First-principles data

With r2SCAN, we obtain for GaGe₃Si₄ in Pmm2 a net spin moment of 0.00 Bohr magnetons per atom.
Calculations on LaOS in Cmce with r2SCAN yield a formation energy per atom of -2.90 eV atom⁻¹.
With r²SCAN+rVV10, we obtain for Sn₃Te₂Se in Pnma a mean atomic volume of 30.6 A^3/atom.
Calculations on the indium selenide In₂Se₃ in Cc with r²SCAN+rVV10 yield a net spin moment of 0.00 Bohr magnetons per atom.
Calculations on Hf₂GeO₆ in P4₂/mnm with HSE06, of the electrons alone, at long wavelengths yield an optical anisotropy Δn of 0.110 and a real part of the refractive index of 2.018.
Calculations on the lanthanum copper oxide LaCu₇O₁₂ in Im3̄ with r²SCAN+U yield a net spin moment of 0.00 Bohr magnetons per atom.
Calculations on the palladium platinum sulfide PdPtS₂ in P4₂/m with HSE06 yield a κL along a at 300 K (HSE06, BTE) of 30.28 W/m·K, a HSE06-BTE κl ∥ b at 300 K of 30.28 W/m·K, a lattice thermal conductivity along the c axis at 300 K (BTE, HSE06) of 32.22 W/m·K, a thermal-conductivity-weighted median phonon mean free path at 300 K from HSE06 BTE calculations of 194.5 nm, a direction-averaged LTC in the isotopically pure limit at 300 K (phonon BTE at the HSE06 level) of 34.52 W/m·K and a four-phonon scattering fraction for heat-carrying phonons at 300 K (BTE, HSE06) of 12.0 %.
With r2SCAN, we obtain for MgEuSr₂Si₂O₈ in P3̄ a volumetric mass density of 4.99 g cm⁻³, a decomposition energy (negative if stable) of 12 meV atom⁻¹ and a cohesive energy (E_coh) of 6.05 eV atom⁻¹.
With r2SCAN, we obtain for intermetallic Ca₄Mg₁₃Al₁₂ in I4̄3m a median-to-maximum ratio of the plasma frequencies along the three principal axes of 1, a planar-surface αs of 26 %, a luminous transmittance in daylight (10 nm film) of 12 %, a negative of the ratio of the real to the imaginary part of the permittivity at 250 nm of 2.52, a reflectance at 250 nm of 76 % and an absolute reflectance anisotropy between polarizations at 250 nm of 0 points.
Calculations on the cadmium gold tin sulfide CdAu₂SnS₄ in P1̄ with HSEsol yield a net spin moment of 0.00 Bohr magnetons per atom.
Calculations on Tl2Sr2Pb2Mg3Ge4S16 in I-42d (temperature: 300) with r2SCAN yield a r2SCAN Boltzmann-transport lattice thermal conductivity κl along the best-conducting direction at 300 K of 0.45 W/m·K, an isotropic average of the lattice thermal conductivity tensor at 300 K without isotopic disorder (phonon Boltzmann equation, r2SCAN meta-GGA) of 0.42 W/m·K, a Γ_4ph/Γ_total of heat-carrying phonons at 300 K (r2SCAN, BTE) of 26.2 %, a Λ at κ_cum/κL = 0.5 (r2SCAN phonon BTE, 300 K) of 18.0 nm, a κ_lat along the a axis at 300 K from the phonon Boltzmann equation in r2SCAN of 0.45 W/m·K and a κph(300 K) parallel to b from the Peierls–Boltzmann equation at the r²SCAN level of 0.45 W/m·K.
With r²SCAN+rVV10, we obtain for WTa₄Sb₃As in Cm a volumetric mass density of 12.52 g cm⁻³, a decomposition energy (negative if stable) of 56 meV atom⁻¹, a cohesive energy (E_coh) of 6.15 eV atom⁻¹ and a density of states at the Fermi level of 0.34 per eV per atom.
With r2SCAN, we obtain for the (101) surface of CaLa3Rh4O14 in Pmna an E_surf of 1.03 J m⁻².
With rev-vdW-DF2, we obtain for the tungsten molybdenum selenide WMoSe₄ in P6̄m2 a mean atomic volume of 20.9 A^3/atom.
With HSE06, we obtain for the zinc beryllium telluride Zn₅Be₃Te₈ in P4̄ a theoretical band gap of 2.76 eV.
Calculations on intermetallic TiCo₄In₁₁ in P2/m with r2SCAN (remark: the magnetic order is undecided) yield a largest local moment of 0.92 μB, a μ0M of 0.00 T, an abs((N_↑ − N_↓)/(N_↑ + N_↓)) at EF of 0.00 % and a lowest energy among non-FM spin configurations, referenced to FM of -2 meV per magnetic atom.
With r²SCAN, with a whole hole, we obtain for Ti₂CoNdPbSrO₉ in P3c1 (element: O, hole: whole) a first inflection point of the O K-edge with a full core hole of 530.1 eV, a position of the first O K-edge XANES peak (full core hole) of 530.6 eV, a σ_abs at the first O K-edge XAS peak (FCH) of 0.818 Mb and an energy of the strongest O K-edge peak (full core hole) of 533.4 eV.
When BaSO4 (Pnma) is measured, the volume is 14.46 Å³/atom (diffraction). Calculations on BaSO4 in Pnma with r²SCAN+rVV10 yield a mean atomic volume of 14.2 A^3/atom.
With r2SCAN, we obtain for the scandium zirconium carbide ScZr₂C₃ in Immm a net spin moment of 0.00 Bohr magnetons per atom.
Calculations on intermetallic Pd₂AuZn in P4/mmm with r2SCAN yield a rigidity modulus of 46 GPa and a Young's modulus (Y) of 126 GPa.
Calculations on K6(XeO6)(O2) in P-1 with r2SCAN yield a bulk modulus B of 29 GPa.
With r2SCAN, we obtain for Tm₅AsS₅ in C2/m a spin polarization of the current (negative for minority spin) of 0.00 %, an ωp,min over all directions of 3.52 eV, a maximum plasma frequency over all directions of 4.43 eV, a resistivity × mean free path (ρλ) of 23.7 10⁻¹⁶ Ω m², a ρ × λ (best axis) of 20.1 10⁻¹⁶ Ω m² and a worst-axis ρλ product of 29.6 10⁻¹⁶ Ω m².
With r²SCAN+rVV10, we obtain for SF₇B in P23 a bulk modulus B of 8 GPa.
With HSE06, we obtain for orthorhombic Ta₂Bi₂SrO₉ in Cmc2₁ a lattice contribution to the thermal conductivity at 300 K, maximum over all directions (Boltzmann transport, HSE06) of 2.22 W/m·K.
Calculations on WB2S4 in P3 with HSE06 yield a theoretical direct gap Eg^dir of 2.35 eV.
Calculations on the (010) face of VCrON in Pmm2 with r2SCAN yield an E_surf of 1.39 J m⁻².
Calculations on the (001) surface of Cs2RbGaOS2 in P21/c with r2SCAN yield an E_surf of 0.25 J m⁻².
Calculations on MgGeTeO₆ in P4₂nm with r2SCAN yield a rigidity modulus of 118 GPa and a Young's modulus (Y) of 296 GPa.
Calculations on the (010) face of In₂ZnGeN₄ in Pc with r²SCAN+rVV10 yield an ionization energy of 5.31 eV.
Calculations on the scandium zirconium phosphide ScZrP₂ in P4/mmm with r2SCAN yield a bulk modulus B of 123 GPa.
With r2SCAN, we obtain for intermetallic Sc₄MgRu₃ in Im3̄m a volumetric mass density of 6.08 g cm⁻³, a decomposition energy (negative if stable) of 104 meV atom⁻¹, a cohesive energy (E_coh) of 4.99 eV atom⁻¹ and a density of states at the Fermi level of 0.73 per eV per atom.
With Boltzmann equation in PET-MAD, on a structure that the potential relaxed and DFT didn't, we obtain for intermetallic K₆CdTl₆Pb₆ in R3̄ (temperature: 300) a MLIP-BTE ⟨κ_lat⟩ at 300 K of 0.24 W/m·K, a highest principal lattice thermal conductivity at 300 K from the Peierls–Boltzmann equation with a machine-learned force field of 0.28 W/m·K, a lattice thermal conductivity along the least conductive direction at 300 K (BTE, machine-learned potential) of 0.22 W/m·K, a κL anisotropy (max/min) at 300 K from the phonon BTE with an ML potential of 1.26, an orientation-averaged phonon thermal conductivity at 300 K excluding phonon-isotope scattering (BTE with MLIP force constants) of 0.24 W/m·K and an average phonon broadening relative to mode frequency at 300 K from the BTE with a machine-learning force field of 7.14 %.